* RuNiGe4 (R-3m), +2% uniaxial strain along [11-20]: PET-MAD-S 1.6 (machine-learned potential) mean atomic volume 16.1 Å3/atom
* Ag₃AsSe₃ (R3c), +1% biaxial strain in the (0001) plane: PET-OMAD-S (machine-learned potential) mean atomic volume 22.4 Å3/atom; vs experiment: unstrained Ag3AsSe3 (R3c): volume = 23.06 Å³/atom (diffraction)
* β-tungsten silicide: LDA mean atomic volume 13.2 Å3/atom; vs experiment: WSi2 (I4/mmm): volume = 13.48 Å³/atom (diffraction)
* Pd₅B (I4/mmm), -1.2% uniaxial strain along [110]: PBE mean atomic volume 14.2 Å3/atom
* MnFe2Co (C2/m), -3.6% uniaxial strain along [100]: MEAM (force field) mean atomic volume 11.5 Å3/atom
* In₃B₂P₃Sb₂ (R3m), at 4 GPa: revPBE mean atomic volume 22.0 Å3/atom
* half-Heusler ScPdSb, +2.25% biaxial strain in the (110) plane: PBE mean atomic volume 22.2 Å3/atom
* In3Au5O4 (C2/m), at 5 GPa: MACE-MPA-0 (machine-learned potential) mean atomic volume 17.9 Å3/atom